DFT-r2SCAN predicts that RuS2 (ruthenium sulfide) in P42/mnm, No. 136 has a volumetric mass density of 5.274 g/cm^3, a nearest-neighbor distance averaged over all atoms of 2.321 Å, a unit cell dimension a of 5.341 Å, a lattice parameter c of 3.646 Å and a S-site bond length averaged over the 3 nearest neighbours of 2.329 Å. In the lab, RuS2 (phase not stated) shows a density of 6.14 g/cm³ (powder, black precipitate from aqueous solution).
BLYP gives the Ca-Pt-Li compound CaPtLi2 in P4/mmm, No. 123 (in the unit cell of CaPtAu2) (remark: doubtful) an average Fermi velocity of 5.118 10⁵ m/s.
DFT (LDA) predicts that cubic CaSiO3 perovskite in Pm-3m, No. 221 (+1% [001] uniaxial strain) has a strain energy of 0.837 meV atom⁻¹ and a uniaxial stress (tension positive) of 3.005 GPa.
LDA+SOC gives the Zn-Ag-Al compound Zn2Ag2Al in I4/mmm, No. 139 a density of states N(E) averaged over approximately E_F ± 0.2 eV of 0.288 states/eV per atom.
r2SCAN+D3(BJ)-ATM gives chalcostibite CuSbS2 in Pnma a heat of formation of -0.4 eV atom⁻¹. When it is measured, the formation enthalpy is -127 kJ/mol (at 298 K, by electromotive force measurements).
G0W0+BSE gives ordered Ga0.25Al0.75N in Amm2, No. 38 (+2% axial strain along [100] at fixed cross-section) a RI at 589 nm (incl. excitons) of 2.262.
DFT-HSE06 gives ordered Mo0.375W0.625 in I-4m2, No. 119 (in the unit cell of Nb3W5) a density of states N(E) averaged over approximately E_F ± 0.2 eV of 0.353 states/eV per atom.
TM gives SiSe2 in I-42d, No. 122 a cell volume per atom of 25 Å^3/atom. Measurements on SiSe2 (Ibam) find a volume of 28.25 Å³/atom (diffraction).
DFT-r2SCAN gives Ga2AlP2As in P-3m1, No. 164 (under 4.5 GPa pressure) a cell volume per atom of 17 Å^3/atom.
MVS gives the Ba-Ir-Ru compound BaIr2Ru in R3m, No. 160 a density of states N(E) averaged over approximately E_F ± 0.2 eV of 1.166 states/eV per atom and an average Fermi velocity of 2.637 10⁵ m/s.
MACE-MPA-0 (machine-learned potential) gives the Ni-Pd-Zn compound Ni3PdZn8 in Pm-3m, No. 221 a cell volume per atom of 16 Å^3/atom.
MACE-MPA-0 (machine-learned potential) gives TiAuIn2 in P4/mmm a G_VRH of 36.42 GPa, a Hill-averaged Young's modulus of 96.13 GPa, a C11 of 127.0 GPa, a C12 of 59.05 GPa, a C13 of 74.48 GPa and a C33 of 132.9 GPa.
DFT-PBEsol gives Rb2CaClI3 in Immm, No. 71 a G_VRH of 5.69 GPa, a Hill-averaged Young's modulus of 15.14 GPa, a max. Γ phonon freq. (computed cell) of 285.8 cm-1, a Poisson's ratio (Hill) of 0.331, a longitudinal wave velocity of the polycrystalline aggregate of 2.527 km s⁻¹ and a transverse acoustic velocity v_T in polycrystalline form of 1.270 km s⁻¹.
DFT-r2SCAN gives IrNiPb4 in P4/mmm a cell volume per atom of 24 Å^3/atom.
DFT-PBEsol predicts that CsRbLiAlH6 in P3m1, No. 156 has a ⟨ε_∞⟩ of 3.442, a directionally averaged long-wavelength refractive index of 1.855 and an extraordinary minus ordinary refractive index of 0.020.
RPA@r2SCAN gives the Ni-Pt-Al compound Ni2Pt2Al in C2/m, No. 12 a ΔE_mix vs. I4/m Ni4Al and I4/m Pt4Al of -110.3 meV atom⁻¹.